Computed values

According to PBEsol, calcium yttrium gallium silicide (CaYGaSi) (Amm2, orthorhombic) has a longitudinal sound speed in the polycrystalline material of 5.551 km s⁻¹, a vt (polycrystal) of 3.341 km s⁻¹ and a θD from elastic constants of 387.1 K.
According to r2SCAN, V₂TiCN₂ (P3m1, trigonal) (on the lattice of TiW2CN2) has a spin polarization ratio near the Fermi energy of -60.99 % and a max. atomic spin moment ms of 0.689 μ_B.
According to PBEsol, barium strontium oxide (BaSrO₄) (Cmmm, orthorhombic) (+1% biaxial strain in the (100) plane) has an average volume per atom of 15.2 A^3/atom.
According to r2SCAN, Ta₂Hf₂CN₃ (P3m1, trigonal) (on the lattice of Hf2Zr2CN3) has a computed electronic band gap of 0.00 eV.
According to HISS, PbSi₃O₈ (P2/m, monoclinic) has a computed minimum direct band gap of 3.872 eV.
According to r2SCAN+rVV10, intermetallic HfAgNiCu (Pmmm, orthorhombic) has a density of states N(E) averaged over approximately EF ± 0.2 eV of 0.559 states/eV per atom and an avg. Fermi velocity vF of 4.804 10⁵ m/s.
According to HSE12s, W₂SeS₂Te (Cm, monoclinic) (+1% uniaxial strain along [001], other dimensions held) has a computed minimum direct band gap of 0.798 eV.
At the HSE06 level, intermetallic SrMgAu₂Ga₂ (P-3m1, trigonal) shows a computed electronic band gap of 0.00 eV.
At the HISS level, AlGaIn₂P₃Sb (Cm, monoclinic) shows a computed electronic band gap of 1.23 eV.
According to HSE06, potassium cadmium indium selenide (KCd₂InSe₄) (I-42m, tetragonal) (+3% biaxial strain in the (001) plane, other dimensions held) (remark: doubtful: it relaxed to a cell whose proportions differ from the given one's by over 8%) has a lowest q = 0 optical phonon frequency ν_opt (minus sign if imaginary) of 48.01 cm⁻¹.
At the PBEsol level, Ga₂AgAsTe₂ (I-4m2, tetragonal) shows an average volume per atom of 27.4 A^3/atom.
According to GFN1-xTB (tight binding), intermetallic Ag₇Al (Fm-3m, cubic) has a lowest q = 0 optical phonon frequency ν_opt (minus sign if imaginary) of 53.49 cm⁻¹.
Experiment gives unstrained Mn3Ge (D0_22, I4/mmm) a saturation moment per atom of 0.23 μB (298 K, composition Mn3.4Ge). At the PBEsol level, Cu3Au-type Mn₃Ge (+2% biaxial strain in the (001) plane) shows a magnetic moment of 1.26 μ_B/atom.
At the r2SCAN level, Ba2Mg3CdGe4 (C222) shows an E_f of -0.53 eV atom⁻¹.
At the PBEsol+D3(BJ) level, AsSCl (P6₃mc, hexagonal) shows a computed minimum direct band gap of 1.448 eV.
According to mBEEF, calcium magnesium phosphide (CaMg₅P₄) (P-3m1, trigonal) has an electron band mass of 0.48 m₀.
According to r2SCAN+SOC, Na₂CsSbSeS₃ (Cm, monoclinic) has an electron band mass of 0.99 m₀.
According to PBEsol, intermetallic Lu₂CuAl₃ (P3m1, trigonal) has a ρ(300 K) of 30.4 uOhm cm.
At the MACE-MPA-0 (machine-learned potential) level, Y3AlO (Pm-3m) shows an average volume per atom of 21.6 A^3/atom.
In the lab, Mg2GeO4 (spinel, Fd-3m) shows an optical gap of 5.1 eV (film, spectroscopic ellipsometry). According to HLE16, Mg2GeO4 (Fd-3m) has a computed electronic band gap of 4.28 eV.
At the LDA level, calcium cadmium zinc telluride (CaCd₂ZnTe₄) (R3m, rhombohedral) shows an average volume per atom of 33.6 A^3/atom.
According to N12, europium iron hydride (Eu₂FeH₆) (Fm-3m, cubic) (+1% biaxial strain in the (001) plane) has an average volume per atom of 10.4 A^3/atom.
At the HSE12s level, cesium silver gold telluride (Cs₂AgAuTe₂) (Amm2, orthorhombic) shows a computed electronic band gap of 0.27 eV.
At the r2SCAN level, tantalum niobium nitride (TaNb₅N₆) (P-6m2, hexagonal) shows a lattice parameter a of 2.967 angstrom, a lattice parameter c of 16.76 angstrom, a mass density of 9.484 g/cm^3 and a mean nearest-neighbour distance of 2.207 angstrom.
According to PBEsol, Hf3V2CN4 (P3m1) (on the lattice of Nb3V2CN4) (remark: doubtful) has a max. atomic spin moment ms of 0.126 μ_B.
According to MACE-MPA-0 (machine-learned potential), Au₂SrSiSSe₃ (P1, triclinic) has a lowest q = 0 optical phonon frequency ν_opt (minus sign if imaginary) of 28.99 cm⁻¹.
At the PET-OMat-S (machine-learned potential) level, CuZnPt₂Ba₄Sb₄ (Imm2, orthorhombic) (-3% uniaxial strain along [001], other dimensions held) (remark: without LO-TO splitting) shows an ω_max(Γ) of 191 cm⁻¹.
According to GAM, Al₂PAs (P2₁/m, monoclinic) has a reciprocal of the direction-averaged inverse hole effective mass of 0.227 m₀, an isotropic shear modulus μ (Hill approximation) of 43.13 GPa, a VRH Young's modulus of 105.9 GPa, a Poisson's ratio (Voigt–Reuss–Hill average) of 0.228 and a Vickers hardness (empirical model) of 6.513 GPa.
According to vdW-DF-cx, La2NiAg (P4/mmm) has a density of states N(E) averaged over approximately EF ± 0.2 eV of 1.145 states/eV per atom and an avg. Fermi velocity vF of 3.534 10⁵ m/s.
According to PET-OMAD-S (machine-learned potential), Cd3BeSeTe3 (Pmm2) has an isotropic shear modulus μ (Hill approximation) of 16.88 GPa, a VRH Young's modulus of 45.16 GPa, a Poisson's ratio (Voigt–Reuss–Hill average) of 0.338, a longitudinal sound speed in the polycrystalline material of 3.471 km s⁻¹, a vt (polycrystal) of 1.718 km s⁻¹ and a θD from elastic constants of 186.2 K.
Experimentally, Ti0.75Nb0.25C (alloy, Fm-3m) has a Young's modulus of 497 GPa (nanoindentation). According to MACE-MPA-0 (machine-learned potential), niobium titanium carbide (NbTi₃C₄) (Pmmm, orthorhombic) has an isotropic shear modulus μ (Hill approximation) of 197.8 GPa, a VRH Young's modulus of 481.4 GPa, a Poisson's ratio (Voigt–Reuss–Hill average) of 0.217, a longitudinal sound speed in the polycrystalline material of 9.853 km s⁻¹, a vt (polycrystal) of 5.926 km s⁻¹ and a θD from elastic constants of 891.5 K.
In experiments on Ag2LaSi2 (I4/mmm), the volume is 19.63 Å³/atom (diffraction). At the WC level, silver lanthanum silicide (Ag₂LaSi₂) (P4/mmm, tetragonal) shows an average volume per atom of 19.5 A^3/atom.